- Ti3Ni2Ga in P4/mmm: PBEsol (remark: without LO-TO splitting) maximum zone-center phonon frequency (no LO-TO splitting) 276 1/cm
- B1 scandium mononitride, +3% uniaxial strain parallel to [111]: SOGGA (remark: without LO-TO splitting) maximum zone-center phonon frequency (no LO-TO splitting) 302 1/cm [experiment: ScN (Fm-3m): highest zone-centre phonon 340.7 cm⁻¹ (film, spectroscopic ellipsometry)]
- 4H-elemental silver in P63/mmc, +1% equibiaxial strain in (0001): PET-OMAD-S (machine-learned potential) (remark: without LO-TO splitting) maximum zone-center phonon frequency (no LO-TO splitting) 176 1/cm
- Sc3P2Se in Immm: r²SCAN (remark: without LO-TO splitting) maximum zone-center phonon frequency (no LO-TO splitting) 334 1/cm
- Rb2PbCd2Se4 in C2/m, +1% uniaxial strain parallel to [010]: r²SCAN (remark: without LO-TO splitting) maximum zone-center phonon frequency (no LO-TO splitting) 199 1/cm
- HgAlSCl in P3m1: HSE06+D3 (remark: without LO-TO splitting) maximum zone-center phonon frequency (no LO-TO splitting) 603 1/cm
- NaHSeO4 (sodium biselenate) in I-4: PBEsol (remark: without LO-TO splitting) maximum zone-center phonon frequency (no LO-TO splitting) 845 1/cm
- TaPO5 in P4/nmm: PBEsol (remark: without LO-TO splitting) maximum zone-center phonon frequency (no LO-TO splitting) 1159 1/cm
- MnAlGe (manganese aluminum germanide) in I4mm, using the MnAlSi cell parameters: HISS (remark: without LO-TO splitting) maximum zone-center phonon frequency (no LO-TO splitting) 476 1/cm
- Ba3Sr in P-6m2: HSE06 (remark: without LO-TO splitting) maximum zone-center phonon frequency (no LO-TO splitting) 74 1/cm
- NaKO in R3m: MACE-MPA-0 (machine-learned potential) (remark: without LO-TO splitting) maximum zone-center phonon frequency (no LO-TO splitting) 270 1/cm
- Ti2N in R-3m, on the lattice of Mo2N: HSE06 (remark: without LO-TO splitting) maximum zone-center phonon frequency (no LO-TO splitting) 678 1/cm
- TiIrZn2 in F-43m: PET-MAD-S 1.6 (machine-learned potential) (remark: without LO-TO splitting) maximum zone-center phonon frequency (no LO-TO splitting) 249 1/cm
- OF2 (oxygen difluoride) in I41/amd: PBEsol+D3 (remark: without LO-TO splitting) maximum zone-center phonon frequency (no LO-TO splitting) 950 1/cm
- BaSr3Hg4In4 in Pm: PET-OMat-S (machine-learned potential) (remark: without LO-TO splitting) maximum zone-center phonon frequency (no LO-TO splitting) 125 1/cm
- Ba2IrNiO6 in Fm-3m: HSE06 (remark: without LO-TO splitting) maximum zone-center phonon frequency (no LO-TO splitting) 761 1/cm
- Zn2CdS2Se in Cmc21: r²SCAN (remark: without LO-TO splitting) maximum zone-center phonon frequency (no LO-TO splitting) 323 1/cm
- TaSi in P213: PBEsol (remark: without LO-TO splitting) maximum zone-center phonon frequency (no LO-TO splitting) 425 1/cm
- TaPdGeSi in Pmn21: r²SCAN (remark: without LO-TO splitting) maximum zone-center phonon frequency (no LO-TO splitting) 388 1/cm
- YZnPO in R-3m, shear strain of +2.25% between the [1-100] and [11-20] directions: PET-MAD-S 1.6+D3(BJ) (machine-learned potential) (remark: without LO-TO splitting) maximum zone-center phonon frequency (no LO-TO splitting) 465 1/cm
- InGaAl2O6 in R-3, +0.5% uniaxial strain along [0001]: PBEsol (remark: without LO-TO splitting) maximum zone-center phonon frequency (no LO-TO splitting) 683 1/cm
- Ba4SeTe3 in Cmmm: PBEsol (remark: without LO-TO splitting) maximum zone-center phonon frequency (no LO-TO splitting) 122 1/cm
- Mg3CdZn4Se8 in P3m1: PBEsol (remark: without LO-TO splitting) maximum zone-center phonon frequency (no LO-TO splitting) 331 1/cm
- LaYCuZn in F-43m: HSE06 (remark: without LO-TO splitting) maximum zone-center phonon frequency (no LO-TO splitting) 136 1/cm
- Ru2Co in P63/mmc: PBEsol (remark: without LO-TO splitting) maximum zone-center phonon frequency (no LO-TO splitting) 291 1/cm
- scheelite calcium tungsten oxide: HSE06 (remark: without LO-TO splitting) maximum zone-center phonon frequency (no LO-TO splitting) 949 1/cm [experiment: highest zone-centre phonon 912 cm⁻¹ (scheelite, single crystal, Raman, Ag mode)]
- RbKAg2Se2 in P-3m1: PBEsol (remark: without LO-TO splitting) maximum zone-center phonon frequency (no LO-TO splitting) 156 1/cm
- TaRh2 in Cmcm, -2.4% biaxial strain in the (010) plane: SevenNet-l3i5 (machine-learned potential) (remark: without LO-TO splitting) maximum zone-center phonon frequency (no LO-TO splitting) 213 1/cm
- ZrNb2Se4Te2 in P3m1: r²SCAN+D3(BJ) (remark: without LO-TO splitting) maximum zone-center phonon frequency (no LO-TO splitting) 290 1/cm
- BaBO3 in P1: SevenNet-0 (machine-learned potential) (remark: without LO-TO splitting) maximum zone-center phonon frequency (no LO-TO splitting) 1362 1/cm
- Ga3P2Sb in Cm: PBEsol (remark: without LO-TO splitting) maximum zone-center phonon frequency (no LO-TO splitting) 361 1/cm [experiment: Ga3P2Sb (alloy, F-43m): highest zone-centre phonon 335 cm⁻¹ (film, Raman scattering)]
- ScRh2NiB in P4/mmm, -3% biaxial strain in the (110) plane: MACE-MPA-0 (machine-learned potential) (remark: without LO-TO splitting) maximum zone-center phonon frequency (no LO-TO splitting) 637 1/cm